cubic CaSrFeBiO6 [F-43m], at 4 GPa by r²SCAN -> magnetic moment per atom 0.33 Bohr magnetons per atom
LaW2MnO8 [P-1] by r²SCAN -> magnetic moment per atom 0.33 Bohr magnetons per atom
C15 NbCr2 [Fd-3m], +2% biaxial strain in the (111) plane by GGA-PBE -> lattice parameter a 6.985 Å, crystal density 7.685 g/cm^3, nearest-neighbor distance averaged over all atoms 2.571 Å, shortest Nb–neighbor distance in the first coordination shell 2.842 Å, maximum first-shell bond length around niobium 3.050 Å, strain along the (111) plane normal -2.169 % [expt.: unstrained NbCr2 (Fd-3m): density 7.76 g/cm³; unstrained NbCr2 (MgCu2 type, Fd-3m): a = 6.986 Å]
rhombohedral K4CuP2 [R-3m] by GGA-PBEsol -> crystal density 2.063 g/cm^3, nearest-neighbor distance averaged over all atoms 2.804 Å, lattice parameter a 5.492 Å, lattice parameter c 26.06 Å, mean Cu-site bond distance (CN = 2) 2.149 Å
GeBi2Te4, 2D sheet by GGA-PBE (remark: doubtful) -> electron affinity χ 4.31 eV
β-copper pyrophosphate, on the lattice of Mn2P2O7 by r²SCAN -> magnetic moment per atom 0.18 Bohr magnetons per atom
trigonal B2NSb [P3m1] by GGA-PBEsol -> crystal density 5.521 g/cm^3, nearest-neighbor distance averaged over all atoms 1.780 Å, lattice parameter a 3.180 Å, lattice parameter c 5.405 Å, mean Sb-site bond distance (CN = 4) 2.189 Å
tetragonal CsSr2V3O10 [P4/mmm] by r²SCAN -> largest atomic spin magnetic moment 0.000 μ_B
MoS2, sheet, +3.6% biaxial strain in its plane by HSE06@PBE -> calculated E_gap 1.39 eV
orthorhombic tantalum pentoxide [Cmmm], +1.6% biaxial strain in the (001) plane, other dimensions held by HSE06@PBE -> calculated E_gap 3.95 eV [expt.: unstrained Ta2O5 (phase not stated): band gap 4.0 eV (approximate)]
spinel ZnSc2O4 by GGA-PBEsol (remark: without LO-TO splitting) -> highest-frequency Γ mode without LO–TO splitting 620 cm⁻¹
orthorhombic Ti5Nb5Ge6 [Amm2], +2.4% uniaxial strain along [100] by CHGNet 0.3.0 (machine-learned potential) -> strain energy per atom 3.700 meV atom⁻¹, applied uniaxial stress (σ > 0 for tension) 2.882 GPa
orthorhombic NbW [Cmmm] by GGA-PBEsol -> lattice parameter a 3.205 Å, lattice parameter b 4.515 Å, lattice parameter c 4.540 Å, crystal density 13.99 g/cm^3, nearest-neighbor distance averaged over all atoms 2.769 Å, shortest W–neighbor distance in the first coordination shell 2.769 Å
trigonal Sc2Ge2Te5 [P-3m1] by rev-vdW-DF2 -> ΔHf -0.69 eV/atom
monoclinic YScSi2O7 [C2/c], C2 order with 33% unlike pairs by GGA-PBE (remark: doubtful: it includes the strain energy of another functional's geometry) -> ΔHf -3.16 eV/atom
rhombohedral Zr3W3Sb2 [R32] by GGA-PBEsol -> ΔHf -0.06 eV/atom
In2PCl2I, 2D sheet by rev-vdW-DF2 -> VBM depth below vacuum 5.45 eV
monoclinic TaNb3S8 [P2/m], +1.5% biaxial strain in the (001) plane by GGA-PBEsol -> average DOS within approximately ±0.4 eV of the Fermi level 0.565 states/eV per atom, strain energy per atom 4.528 meV atom⁻¹, average in-plane stress (σxx + σyy)/2 (tensile > 0) 2.559 GPa
MnFeAsCl [P3m1], at 4 GPa by GGA-PBE -> avg. Fermi velocity vF 2.755 10⁵ m/s, largest atomic spin magnetic moment 3.990 μ_B
cubic ZrCu2Al [Fm-3m], on the lattice of ZrCu2Cd by GGA-PBE -> bulk elastic modulus 92 GPa
cubic perovskite lead metagermanate, +1% uniaxial strain along [001] by SevenNet-0+D3(BJ) (machine-learned potential) -> strain energy per atom 0.573 meV atom⁻¹, applied uniaxial stress (σ > 0 for tension) 1.574 GPa
orthorhombic AuCuIn8 [C222] by GGA-PBE -> ΔHf -0.06 eV/atom
hexagonal In2GaAlO6 [P-6m2] by GW (G0W0@PBE) -> calculated E_gap 3.07 eV
orthorhombic CuCdZnO3 [Imm2] by GGA-PBE -> ΔHf -0.91 eV/atom
CSi3 [R3m], -1.2% biaxial strain in the (0001) plane by MEAM (force field) -> volume 15.0 A^3/atom
3R-copper aluminum oxide, +0.8% biaxial strain in the (0001) plane by GGA-PBEsol -> strain along the (0001) plane normal -0.264 %
tetragonal AlPt2 [I4/mmm] by AM05 -> volume 14.3 A^3/atom
rhombohedral CrNbCN [R3m] by PET-OMat-S (machine-learned potential) -> volume 10.1 A^3/atom
orthorhombic gallium niobate [Cmmm], +1.5% biaxial strain in the (001) plane by PET-OMat-S+D3(BJ) (machine-learned potential) -> volume 11.5 A^3/atom [expt.: unstrained GaNbO4 (C2): volume 12.59 Å³/atom (diffraction)]
TiWAl [P-6m2], at 2.5 GPa by GGA-PBEsol -> calculated E_gap 0.00 eV
rhombohedral VTiCN [R3m] by GGA-PBEsol -> average DOS within approximately ±0.2 eV of the Fermi level 0.412 states/eV per atom, avg. Fermi velocity vF 4.374 10⁵ m/s
NbMo [Cmmm], +0.75% shear strain between [010] and [100] by GGA-PBE -> nearest-neighbor distance averaged over all atoms 2.780 Å, shortest Nb–neighbor distance in the first coordination shell 2.780 Å, maximum first-shell bond length around niobium 2.818 Å